DFT results

α-germanium monoselenide by rev-vdW-DF2 => cell parameter a 11.07 angstrom, b-axis lattice constant 3.898 angstrom, c-axis length 4.372 angstrom, mass density 5.336 g cm⁻³, mean NN distance 2.584 angstrom, min. Ge–1NN distance 2.584 angstrom [observed: a = 10.828, b = 3.834, c = 4.382 Å (orthorhombic Pnma, 300 K, Pnma setting, powder XRD, on the paper's own axes), density 5.52 g/cm³ (orthorhombic)]
GeSSe, atomically thin sheet by PBE+D3(BJ) (remark: doubtful) => CBM depth below vacuum 5.85 eV
SnCdSSe (#160) by HSE06@PBE => computed E_gap 1.05 eV
Na₂H₈AsPO₁₀ (#6), under an applied pressure of 9 GPa by GGA-PBEsol => electron effective mass 0.71 m_e
AlNO4 (P3221) by GGA-PBEsol => static dielectric constant κ 7.9
molybdenum(IV) selenide, atomically thin sheet, lattice fixed to that of MoS₂ by LDA => reciprocal of the direction-averaged inverse hole effective mass 0.768 m_e
body-centered cubic nickel by RPBE => magnetic moment 0.58 μB per atom [observed: Ni (bcc, Im-3m): saturation moment per atom 0.52 μB (film under 3.5 nm thick on GaAs(001))]
Al4P3As (I-42m) by GGA-PBEsol => transverse wave speed c_T in a polycrystalline solid 4.026 km s⁻¹, θ_D^el 483.4 K
WSe2, sheet by HSE06@PBE => VBM depth below vacuum 5.28 eV
wurtzite lithium bromide, -4.5% [11̄00] uniaxial strain by PET-MAD-S 1.6 (machine-learned potential) => average volume per atom 24.6 Å³/atom [observed: unstrained LiBr (Fm-3m): volume 20.81 Å³/atom (diffraction)]
lanthanum gadolinium oxide (#156) by r2SCAN+rVV10 => largest on-site spin moment 6.756 Bohr magnetons
TlAlPAs (#156), lattice fixed to that of InAlPAs by PBE+D3 => shear modulus (VRH average) 28.24 GPa, Young's modulus (Voigt–Reuss–Hill average) 74.43 GPa, elastic stiffness constant C11 106.1 GPa, elastic stiffness constant C12 51.39 GPa, elastic stiffness constant C13 39.91 GPa, elastic stiffness constant C33 139.6 GPa